Computed values

- Li3AgLu4Te8 [P-3m1]: r2SCAN meta-GGA energy of formation -1.4 eV per atom
- MnIrNiAl [Pmmm]: PET-OMat-S (machine-learned potential) (remark: doubtful: it relaxed to a cell whose proportions differ from the given one's by over 8%) energy of formation -0.5 eV per atom
- Y<sub>3</sub>HfO [Pm-3m]: SevenNet-l3i5 (machine-learned potential) (remark: without LO-TO splitting) top optical phonon 261 cm⁻¹
- CuIn<sub>2</sub>SbSe<sub>2</sub> [I-4m2]: DFT-LDA volume 26 Å³ per atom
- La2CdPtO6 [R-3]: G0W0+BSE (remark: doubtful) binding energy of the lowest direct exciton 0.865 eV
- Pd<sub>5</sub>Ag<sub>2</sub>Te [I4mm]: vdW-DF-C09 density of states within about 0.2 eV of the Fermi level 0.527 states/eV per atom
- MoCl<sub>6</sub> [P-31m]: DFT-LDA calculated band gap 0.9 eV
- ZrMnNi4Te6 [Pm]: rev-vdW-DF2 volume 23 Å³ per atom
- AgCu<sub>7</sub> [Fm-3m]: MACE-MPA-0 (machine-learned potential) longitudinal speed of sound in a polycrystal 4.547 km/s, transverse speed of sound in a polycrystal 2.245 km/s, elastic Debye temperature 320.3 K
- Pb<sub>2</sub>MgCdSn<sub>2</sub>Se<sub>6</sub> [C2], -0.5% biaxial strain in the (010) plane: r2SCAN meta-GGA volume 26 Å³ per atom
- GeSiC [Ima2]: r2SCAN meta-GGA volume 14 Å³ per atom
- Y<sub>2</sub>NiGa [P4/mmm]: MACE-MPA-0 (machine-learned potential) (remark: without LO-TO splitting) top optical phonon 149 cm⁻¹
- CdCN<sub>2</sub> (cadmium carbodiimide) [R-3m], -1.6% biaxial strain in the (0001) plane: DFT (PBEsol) volume 13 Å³ per atom [experiment: unstrained CdCN2 (R-3m): volume = 13.10 Å³/atom (diffraction)]
- LuAlB<sub>2</sub>O<sub>6</sub> [R-3]: HSE06 hybrid DFT energy of formation -3.1 eV per atom
- InAl4As4Sb [I-4m2]: DFT (PBEsol) mean electron mass 0.09 electron masses
- Ru<sub>5</sub>Ge [Cmmm]: optPBE-vdW (remark: doubtful: it includes the strain energy of another functional's geometry) energy of formation 0.1 eV per atom